Calculated properties

rock-salt NTm was studied in PBE, where its a equals 4.826 Å, its mass per unit volume equals 10.81 g/cc and its mean NN distance equals 2.413 Å. Experiment gives it a = 4.809 Å (NaCl type) and a density of 10.923 g/cm³ (X-ray). Within PBE, zinc hafnium tin nitride (Zn₂HfSnN₄) [Pc] is found to have an a of 5.493 Å, a unit-cell parameter b of 6.790 Å, a lattice constant c of 5.934 Å, a mass per unit volume of 7.263 g/cc, a mean NN distance of 2.069 Å and a lattice angle β of the conventional cell of 90.20 °. gallium aluminum nitride (Ga₂AlN₃) [P3m1] (under 6 GPa pressure) was studied in PBEsol, where its a equals 3.128 Å, its lattice constant c equals 15.21 Å, its mass per unit volume equals 5.369 g/cc, its mean NN distance equals 1.902 Å, its shortest Ga–X distance (X in the first shell) equals 1.915 Å and its longest Ga–neighbour distance in the first coordination sphere equals 1.941 Å. indium gallium aluminum arsenide (InGa₂Al₃As₆) [Cm] was studied in PBEsol, where its a equals 21.13 Å, its unit-cell parameter b equals 4.069 Å, its lattice constant c equals 7.036 Å, its mass per unit volume equals 4.568 g/cc, its mean NN distance equals 2.469 Å and its lattice angle β of the conventional cell equals 109.4 °. Within PBE, Ta2FeB2 [P4/mbm] is found to have an a of 5.884 Å and a lattice constant c of 3.272 Å. Measurements on it find a = 5.862, c = 3.276 Å (powder X-ray diffraction refinement). MgSnO2 [P4mm] (at 2 GPa) was studied in PBE+D3(BJ), where its a equals 3.841 Å, its lattice constant c equals 4.306 Å, its mass per unit volume equals 4.575 g/cc, its mean NN distance equals 2.049 Å and its average distance from the Mg site to its 4 nearest neighbors equals 1.997 Å. Within r2SCAN, CSi₄Sn₃ [Pm] (under uniaxial strain of +1% in the [010] direction) is found to have an a of 5.634 Å, a unit-cell parameter b of 3.908 Å, a lattice constant c of 8.021 Å, a mass per unit volume of 4.518 g/cc, a mean NN distance of 2.242 Å and a shortest Sn–X distance (X in the first shell) of 2.273 Å. GeO₈Si₂Zr [P2/m] ((100) in-plane biaxial strain of +2%) was studied in PBE, where its a equals 4.377 Å, its unit-cell parameter b equals 2.947 Å, its lattice constant c equals 9.181 Å, its mass per unit volume equals 4.880 g/cc, its mean NN distance equals 1.858 Å and its shortest Si–X distance (X in the first shell) equals 1.798 Å. An atomically thin sheet of S₃Sb₂ (uniaxial strain of +2% in the sheet plane, transverse to the shortest primitive vector) was studied in PBEsol, where its a equals 3.789 Å, its unit-cell parameter b equals 10.92 Å, its mean NN distance equals 2.498 Å, its thickness excluding van der Waals radii equals 4.866 Å, its shortest Sb–X distance (X in the first shell) equals 2.426 Å and its longest Sb–neighbour distance in the first coordination sphere equals 2.885 Å. Within PBE, FeLiO₄P [R3̄] ((0001) in-plane biaxial strain of +1.5%) (remark: not the ground state) is found to have an a of 4.994 Å, a lattice constant c of 23.36 Å, a mass per unit volume of 3.115 g/cc, a mean NN distance of 1.672 Å, a shortest Li–X distance (X in the first shell) of 1.823 Å and a longest Li–neighbour distance in the first coordination sphere of 1.823 Å. In the lab, unstrained FeLiO4P (olivine, Pnma) shows a density of 3.6 g/cm³ (theoretical (X-ray) density). MoIrO6 [P4/mmm] (at 10 GPa) was studied in PBE, where its a equals 3.738 Å, its lattice constant c equals 7.488 Å, its mass per unit volume equals 6.096 g/cc, its mean NN distance equals 1.866 Å, its shortest Mo–X distance (X in the first shell) equals 1.861 Å and its longest Mo–neighbour distance in the first coordination sphere equals 1.869 Å. lithium cobalt hafnium oxide (LiCoHfO₄) [Imma] was studied in PBE+U, where its a equals 5.850 Å, its unit-cell parameter b equals 6.332 Å and its lattice constant c equals 8.283 Å. Within PBEsol, BeN₂Si [P6̄m2] is found to have an a of 2.917 Å, a lattice constant c of 5.126 Å, a mass per unit volume of 2.863 g/cc and a mean NN distance of 1.684 Å. When BeN2Si (wurtzite, P63mc) is measured, the density is 3.24 g/cm³ (calculated from lattice parameters, X-ray). LaNi2Ge2 [I4/mmm] (+1% uniaxial strain along [001]) was studied in PBEsol, where its a equals 4.140 Å, its lattice constant c equals 9.883 Å, its mass per unit volume equals 7.872 g/cc, its mean NN distance equals 2.534 Å, its shortest Ni–X distance (X in the first shell) equals 2.363 Å and its longest Ni–neighbour distance in the first coordination sphere equals 2.363 Å. As measured, unstrained LaNi2Ge2 (CeAl2Ga2 type, I4/mmm) has a = 4.187, c = 9.918 Å. Within PBE, thortveitite-type As₂Cd₂O₇ ((001) in-plane biaxial strain of +1.5%) is found to have an a of 7.224 Å, a unit-cell parameter b of 9.385 Å, a lattice constant c of 4.878 Å, a mass per unit volume of 5.010 g/cc, a mean NN distance of 1.818 Å and a shortest O–X distance (X in the first shell) of 1.707 Å. Measurements on As2Cd2O7 (C2/m) find a = 6.945, b = 9.037, c = 4.853 Å (X-ray diffraction, on the paper's own axes). the Cr-Co-Hg-Zn compound CrCoHgZn [P4mm] (under 8 GPa pressure) was studied in PBEsol, where its a equals 3.065 Å, its lattice constant c equals 5.804 Å, its mass per unit volume equals 11.48 g/cc, its mean NN distance equals 2.530 Å and its average distance from the Co site to its 9 nearest neighbors equals 2.566 Å. Within PBEsol, GeIr₂Si₂ [I4/mmm] is found to have an a of 4.076 Å, a lattice constant c of 9.511 Å, a mass per unit volume of 10.79 g/cc, a mean NN distance of 2.499 Å, a shortest Ge–X distance (X in the first shell) of 3.107 Å and a longest Ge–neighbour distance in the first coordination sphere of 3.132 Å. Within PBEsol, vanadium oxide (V₂O₅) [I4/mmm] is found to have an a of 4.932 Å, a lattice constant c of 8.748 Å, a mass per unit volume of 2.839 g/cc and a mean NN distance of 1.776 Å. Experiment gives V2O5 (rhombic, Pmmn) a density of 3.357 g/cm³ (291 K). Bi [P4/nmm] (under 3 GPa pressure) was studied in PBE, where its a equals 4.498 Å, its lattice constant c equals 3.253 Å, its mass per unit volume equals 10.54 g/cc, its mean NN distance equals 3.222 Å, its shortest Bi–X distance (X in the first shell) equals 3.222 Å and its longest Bi–neighbour distance in the first coordination sphere equals 3.253 Å. Experimentally, Bi (rhombohedral, R-3m) at ambient pressure has a density of 9.78 g/cm³ (293 K). Ga₃STe₂ [I4/mmm] (under 3 GPa pressure) was studied in r2SCAN, where its a equals 3.920 Å, its mass per unit volume equals 6.195 g/cc, its mean NN distance equals 2.634 Å and its average distance from the Ga site to its 6 nearest neighbors equals 2.824 Å. Within r2SCAN, AlBBaF₂O₃ [P6̄2c] (under uniaxial strain of +1.5% in the [0001] direction) is found to have an a of 4.876 Å, a lattice constant c of 9.486 Å, a mass per unit volume of 4.439 g/cc, a mean NN distance of 1.730 Å, a shortest O–X distance (X in the first shell) of 1.374 Å and a longest O–neighbour distance in the first coordination sphere of 1.374 Å. When unstrained AlBBaF2O3 (P-62c) is measured, a = 4.888, c = 9.403 Å (single crystal, 296 K, single-crystal X-ray diffraction). Within PBE, In₃PSb₂ [I4/mmm] (under uniaxial strain of +1.6% in the [001] direction) is found to have an a of 4.196 Å, a lattice constant c of 18.26 Å, a mass per unit volume of 6.396 g/cc, a mean NN distance of 2.846 Å, a shortest P–X distance (X in the first shell) of 2.706 Å and a longest P–neighbour distance in the first coordination sphere of 2.967 Å. Within LDA, cerium tin sulfide (Ce₂SnS₅) [Pbam] ((100) in-plane biaxial strain of +1%) is found to have an a of 7.402 Å, a unit-cell parameter b of 11.08 Å, a lattice constant c of 4.001 Å, a mass per unit volume of 5.661 g/cc, a mean NN distance of 2.661 Å and a shortest S–X distance (X in the first shell) of 2.581 Å. gamma-AlH₃ was studied in PBEsol, where its a equals 5.425 Å, its unit-cell parameter b equals 7.355 Å, its lattice constant c equals 5.751 Å, its mass per unit volume equals 1.303 g/cc, its mean NN distance equals 1.713 Å and its shortest Al–X distance (X in the first shell) equals 1.692 Å. In the lab, AlH3 (Pnnm) shows a = 5.381, b = 7.356, c = 5.775 Å (synchrotron X-ray powder diffraction, on the paper's own axes). In the lab, AlH3 (R-3c) shows a density of 1.48 g/cm³. tantalum tungsten molybdenum nitride (Ta₂W₂MoN₅) [P3m1] was studied in PBEsol, where its a equals 2.885 Å, its lattice constant c equals 14.27 Å, its mass per unit volume equals 14.45 g/cc, its mean NN distance equals 2.180 Å, its shortest W–X distance (X in the first shell) equals 2.154 Å and its longest W–neighbour distance in the first coordination sphere equals 2.197 Å. Sb2Te3 [Pnma] (+1.2% uniaxial strain along [001]) was studied in PBE+D3(BJ), where its a equals 12.41 Å, its unit-cell parameter b equals 4.204 Å, its lattice constant c equals 12.16 Å, its mass per unit volume equals 6.555 g/cc, its mean NN distance equals 2.909 Å and its shortest Te–X distance (X in the first shell) equals 2.852 Å. Experimentally, unstrained Sb2Te3 (rhombohedral, R-3m) has a density of 6.5 g/cm³. Within PBE+D3(BJ), PbSnSb2 [R3m] is found to have an a of 4.437 Å, a lattice constant c of 28.19 Å, a mass per unit volume of 5.902 g/cc and a mean NN distance of 2.863 Å. C₃Ge₂Si₅ [Imm2] (under 1.5 GPa pressure) was studied in LDA, where its a equals 3.086 Å, its unit-cell parameter b equals 3.585 Å, its lattice constant c equals 25.35 Å, its mass per unit volume equals 3.809 g/cc, its mean NN distance equals 2.001 Å and its shortest C–X distance (X in the first shell) equals 1.845 Å. CuO₆Sr₂Te [I4/m] ((001) in-plane biaxial strain of +1.6%) was studied in r2SCAN, where its a equals 5.510 Å, its lattice constant c equals 8.378 Å, its mass per unit volume equals 6.036 g/cc, its mean NN distance equals 2.080 Å, its shortest O–X distance (X in the first shell) equals 1.910 Å and its longest O–neighbour distance in the first coordination sphere equals 2.012 Å. Experimentally, unstrained CuO6Sr2Te (I4/m) has a = 5.432, c = 8.467 Å (powder XRD). Within PBEsol, platinum palladium selenide (PtPdSe₄) [P2₁/c] is found to have an a of 5.731 Å, a unit-cell parameter b of 5.863 Å, a lattice constant c of 7.808 Å, a mass per unit volume of 7.816 g/cc, a mean NN distance of 2.421 Å and a lattice angle β of the conventional cell of 90.68 °. Within PBEsol, sodium lithium sulfide (Na₃LiS₄) [P3̄m1] ((0001) in-plane biaxial strain of -2.4%) is found to have an a of 4.270 Å, a lattice constant c of 9.851 Å, a mass per unit volume of 2.180 g/cc, a mean NN distance of 2.466 Å, a shortest Na–X distance (X in the first shell) of 2.691 Å and a longest Na–neighbour distance in the first coordination sphere of 2.881 Å. Within rev-vdW-DF2, GeSb₂Se₂Te₂ [R3m] (under uniaxial strain of +1% in the [112̄0] direction) is found to have an a of 4.161 Å, a lattice constant c of 39.79 Å, a mass per unit volume of 6.050 g/cc, a mean NN distance of 2.875 Å, a shortest Te–X distance (X in the first shell) of 2.813 Å and a longest Te–neighbour distance in the first coordination sphere of 3.189 Å.